PET-MAD-S 1.6 (machine-learned potential) predicts that Al2NP [R3m] (+1% uniaxial strain along [1-100]) (remark: without LO-TO splitting) has a highest zone-center phonon frequency of 676 cm-1. PBE0@PBE predicts that HfSnO4 [Cmmm] (+0.8% biaxial strain in the (100) plane) has a calculated smallest direct gap of 4.558 eV. DFT-PBE predicts that NaCaLaCl6 [P312] has a volume of 29.5 Å³/atom. r²SCAN+D3(BJ) predicts that WSeTe [P-3m1] (+2% biaxial strain in the (0001) plane) has a lowest optical phonon at the zone centre (negative if imaginary) of 21.71 cm⁻¹. MACE-MPA-0 (machine-learned potential) gives CdZnSn2O6 [R3] a bulk modulus of 129 GPa. In the lab, YTaO4 (C2/c) shows a formation enthalpy of -2067 kJ/mol, or -3.571 eV/atom (powder, 298 K, oxide melt solution calorimetry). DFT-PBE gives M-YTaO4 [C2/c] (remark: doubtful: it includes the strain energy of another functional's geometry) a formation energy of -3.33 eV/atom. DFT-PBE gives IrCo5 [Amm2] (at 3 GPa) (remark: doubtful) a density of states within about 0.2 eV of the Fermi level of 1.097 states/eV per atom. Measurements on ScAlO3 (perovskite, Pnma) find a shear modulus of 140 GPa (isotropic aggregate). SevenNet-l3i5 (machine-learned potential) predicts that ScAlO3 [R32] has a shear modulus (Hill average) of 95.93 GPa, a Young's modulus (Hill average) of 247.4 GPa, an elastic constant C11 of 352.6 GPa, an elastic constant C12 of 154.4 GPa, an elastic constant C13 of 117.0 GPa and an elastic constant C33 of 295.5 GPa. optB88-vdW predicts that Sn2Si3C5 [R3m] has a volume of 13.9 Å³/atom. DFT (LDA) gives Hf3Nb4C3N4 [Cm] (+1% uniaxial strain along [010]) a calculated band gap of 0.00 eV. DFT-HSE06 predicts that an ultrathin sheet of MoTe2 (+3% biaxial strain in its plane) has a calculated smallest direct gap of 1.313 eV. DFT-PBEsol predicts that FeCoPdNi [Pmmm] (+1.5% biaxial strain in the (100) plane) (remark: doubtful) has a mean Fermi velocity of 3.626 10⁵ m/s.